- intermetallic Ba$_3$Ca$_4$Mg (P4/mmm): r²SCAN log moment slope with log volume -0.07, hydrostatic bulk modulus 13.3 GPa
- Ruddlesden-Popper SrGd$_2$Al$_2$O$_7$: r²SCAN log moment slope with log volume 0.02, hydrostatic bulk modulus 188 GPa; vs expt.: bulk modulus = 174.5 GPa (polycrystal, sound velocity)
- Sr$_2$YCoO$_6$ (strontium yttrium cobalt oxide) (I4/mmm): r²SCAN+U log moment slope with log volume 1.17, hydrostatic bulk modulus 146 GPa
- Eu$_2$Si (europium silicide) (Pnma): r²SCAN log moment slope with log volume -0.01, hydrostatic bulk modulus 30.5 GPa
- intermetallic MoCr$_2$Ga (Ama2): r²SCAN log moment slope with log volume 3.16, hydrostatic bulk modulus 130 GPa
- intermetallic CeMgGa (P-62m): r²SCAN log moment slope with log volume 0.20, hydrostatic bulk modulus 52.2 GPa
- CaLaRu$_6$B$_4$ (calcium lanthanum ruthenium boride) (Pmmm): r²SCAN log moment slope with log volume 9.29, hydrostatic bulk modulus 216 GPa
- Cr2CoRu (Immm): r²SCAN log moment slope with log volume 1.43, hydrostatic bulk modulus 162 GPa
- intermetallic HfWMn$_4$ (F-43m): r²SCAN log moment slope with log volume 1.60, hydrostatic bulk modulus 114 GPa
- TaMo2Te6 (C2/m): r²SCAN+rVV10 log moment slope with log volume 3.13, hydrostatic bulk modulus 27.5 GPa
- La3Ni4Ga4 (I-43m): r²SCAN log moment slope with log volume 1.33, hydrostatic bulk modulus 95.8 GPa
- CeIrAlH$_2$ (cerium iridium aluminum hydride) (P6$_3$/mmc): r²SCAN log moment slope with log volume 0.70, hydrostatic bulk modulus 90.4 GPa
- SrLaGe$_2$ (strontium lanthanum germanide) (Pmc2$_1$): r²SCAN log moment slope with log volume 2.46, hydrostatic bulk modulus 52.3 GPa
- Ti$_2$FeNiIr$_2$Al$_2$ (P-4m2): r²SCAN log moment slope with log volume 5.26, hydrostatic bulk modulus 200 GPa
- intermetallic Zr$_6$MnAu (I4/mmm): r²SCAN log moment slope with log volume 1.16, hydrostatic bulk modulus 98.5 GPa
- Fe$_3$Al (triiron aluminide) (I4/mmm): r²SCAN log moment slope with log volume 0.77, hydrostatic bulk modulus 146 GPa; vs expt.: Fe3Al (Fm-3m): bulk modulus = 147 GPa (sound velocities)
- intermetallic Ti$_2$Nb$_2$Co (I4/mmm): r²SCAN log moment slope with log volume 2.25, hydrostatic bulk modulus 148 GPa
- intermetallic Nb$_6$VW (Amm2): r²SCAN log moment slope with log volume 3.06, hydrostatic bulk modulus 181 GPa
- KMg$_4$Mn$_6$O$_{15}$ (potassium magnesium manganese oxide) (Im-3m): r²SCAN+U log moment slope with log volume 0.31, hydrostatic bulk modulus 126 GPa
- Zr2TiZn6 (P6/mmm): r²SCAN log moment slope with log volume 3.36, hydrostatic bulk modulus 109 GPa
- LaAg$_2$TeO$_6$ (P2$_1$/c): r²SCAN log moment slope with log volume 0.29, hydrostatic bulk modulus 117 GPa
- Cu3Mn4O12 (Im-3): r²SCAN+U log moment slope with log volume 0.80, hydrostatic bulk modulus 215 GPa
- intermetallic MgMn$_2$Au$_4$Al (P4/mmm): r²SCAN log moment slope with log volume 0.34, hydrostatic bulk modulus 117 GPa
- Ti3Ag2In3 (Immm): r²SCAN log moment slope with log volume 3.20, hydrostatic bulk modulus 98.8 GPa
- Sc3ZnGa3 (C2/m): r²SCAN log moment slope with log volume 0.54, hydrostatic bulk modulus 86.7 GPa
- WCo3 (P-6m2): r²SCAN log moment slope with log volume 0.90, hydrostatic bulk modulus 223 GPa
- Co$_8$RhSe$_8$ (cobalt rhodium selenide) (Fm-3m): r²SCAN log moment slope with log volume 3.75, hydrostatic bulk modulus 72.0 GPa
- Ti5NbCo4 (P4/mmm): r²SCAN log moment slope with log volume 1.93, hydrostatic bulk modulus 154 GPa
- intermetallic Co$_8$Ga (I4/mmm): r²SCAN log moment slope with log volume 0.41, hydrostatic bulk modulus 197 GPa
- intermetallic Sc$_2$ZrGa$_2$ (P4/mbm): r²SCAN log moment slope with log volume 1.40, hydrostatic bulk modulus 87.4 GPa
- Ca$_5$Ge$_3$O (I4/mcm): r²SCAN log moment slope with log volume 0.59, hydrostatic bulk modulus 41.3 GPa
- CoSn$_2$ (cobalt distannide) (I4/mcm): r²SCAN log moment slope with log volume 5.15, hydrostatic bulk modulus 105 GPa